Ba2ScFeO6 (space group Fm-3m, cubic) | DFT-r2SCAN | volume: 13 Å³ per atom
BaSBr (space group Immm, orthorhombic) | PET-OMAD-S (machine-learned potential) | volume: 34 Å³ per atom
α-molybdenum diboride, +3% (11-20) biaxial strain | DFT-HSE06 | volume: 9 Å³ per atom; vs experiment: unstrained MoB2 (P6/mmm): volume = 8.36 Å³/atom (diffraction)
Sr3Fe2O4Cl2 (space group I4/mmm) | PET-OMat-S (machine-learned potential) | volume: 17 Å³ per atom
Sc3RhCu2Ge3 (space group Amm2) | SevenNet-l3i5 (machine-learned potential) | volume: 17 Å³ per atom
SrCu2O3 (space group Pmmn, orthorhombic) | DFT-PBEsol | volume: 13 Å³ per atom
Mg3Be3Se5Te (space group P3m1) | DFT-PBEsol | volume: 22 Å³ per atom
CdZn4S2Se3 (space group R3m), +1.2% biaxial strain in the (0001) plane | PET-OMat-S (machine-learned potential) | volume: 24 Å³ per atom
KNdO2 (space group R-3m) | DFT-r2SCAN | volume: 17 Å³ per atom
C5H4P2O3Se2 (space group P-1, triclinic) | r2SCAN+D4 | volume: 15 Å³ per atom
LaIr2Al2 (space group I4/mmm) | rev-vdW-DF2 | volume: 19 Å³ per atom
Ru7Ga3 (space group C2/m, monoclinic) | r2SCAN+rVV10 | volume: 14 Å³ per atom
Ni7Sn (space group P-6m2, hexagonal), -1.2% (0001) biaxial strain | DFT-r2SCAN | volume: 11 Å³ per atom
Mg3LaSc2 (space group P4/mmm, tetragonal) | DFT-PBEsol | volume: 25 Å³ per atom
TiMnV4Mo2 (space group Pmmn, orthorhombic) | DFT-r2SCAN | volume: 14 Å³ per atom
IrSnTe (space group P21/c, monoclinic) | DFT-PBEsol | volume: 22 Å³ per atom
CuPtNi2Al2 (space group Amm2, orthorhombic), [001] axis strained uniaxially by +0.8% | PET-OMat-S (machine-learned potential) | volume: 13 Å³ per atom
Sc4RuCo (space group I422, tetragonal), 4 GPa | SevenNet-l3i5 (machine-learned potential) | volume: 19 Å³ per atom
Sr2Sc2O5 (space group P4/mmm, tetragonal), -0.75% (100) biaxial strain | MACE-MPA-0+D3(BJ) (machine-learned potential) | volume: 14 Å³ per atom
Pb2HgSe2Te (space group Cm, monoclinic) | LDA+U | volume: 28 Å³ per atom
SnHfMoS6 (space group P3m1, trigonal), 6 GPa | rVV10 | volume: 19 Å³ per atom
rock-salt yttrium(III) nitride (space group Fm-3m, cubic), -1.5% (111) biaxial strain | DFT (LDA) | volume: 14 Å³ per atom; vs experiment: unstrained YN (Fm-3m): volume = 14.65 Å³/atom (diffraction)
TaAu3 (space group Pmmn) | DFT-PBEsol | volume: 17 Å³ per atom
Mg3Zn4S5Se2 (space group R3m, rhombohedral) | MACE-MPA-0 (machine-learned potential) | volume: 23 Å³ per atom